tetragonal Ti$_{3}$Cu$_{4}$ [I4/mmm, #139], -1% axial strain in the [001] direction | DFT (PBEsol) | electronic density of states near the Fermi level (within about 0.2 eV) 0.537 states/eV per atom | spin polarization near the Fermi level 3.71 % | max. atomic spin moment m$_{s}$ 0.239 μB | E$_{strained}$ − E$_{unstrained}$ 0.629 meV atom⁻¹ | tension-positive uniaxial stress -1.614 GPa; vs experimental value: unstrained Ti3Cu4 (I4/mmm): ordered moment = 0.17 μB (single crystal, for Ti, 5 K, single-crystal neutron diffraction)
trigonal Re$_{3}$S$_{3}$Se$_{2}$Te [P3m1, #156] | rVV10 | volume 21 Å3/atom
rhombohedral PtTe [R-3m, #166], +2.4% axial strain in the [1-100] direction | r²SCAN+D3(BJ) | average transverse strain -1.010 %
NaAgPtH6 [P312] | hybrid DFT (HSE06) | minimum optical phonon frequency ω$_{min}$ at the Γ point (imaginary modes negative) 33.79 cm^-1
monoclinic Cs$_{2}$SrMg$_{2}$S$_{4}$ [C2/m, #12], +1.6% (001) biaxial strain | MACE-MPA-0+D3(BJ) (machine-learned potential) | volume 30 Å3/atom
orthorhombic MgHg$_{2}$Te$_{3}$ [Cmc2$_{1}$, #36] | CAM-B3LYP | theoretical band-gap energy 3.4 eV
orthorhombic Rb$_{3}$AuI$_{2}$ [Immm, #71] | SG4 | volume 48 Å3/atom
C54 TiSi$_{2}$, -3.6% biaxial strain parallel to (001), zero out-of-plane strain | MACE-MPA-0 (machine-learned potential) | E$_{strained}$ − E$_{unstrained}$ 38.56 meV atom⁻¹ | avg. in-plane stress (+ = tension) -14.03 GPa
orthorhombic Mn$_{2}$ZnGaGe$_{2}$ [Cmcm, #63] | hybrid DFT (HSE06) | theoretical band-gap energy 0.0 eV
cubic BaSrGa$_{4}$O$_{8}$ [F-43m, #216] | hybrid DFT (HSE06) | theoretical band-gap energy 3.2 eV
monoclinic Rb$_{2}$LaYO$_{4}$ [P2/m, #10] | DFT (r2SCAN) | hole effective mass (harmonic mean over directions) 1.145 m_0 | highest phonon frequency at q = 0 for the cell used in the calculation 480.8 cm^-1
cubic CaAl$_{2}$La [Fm-3m, #225] | DFT (PBEsol) | ΔE$_{f}$ -0.3 eV per atom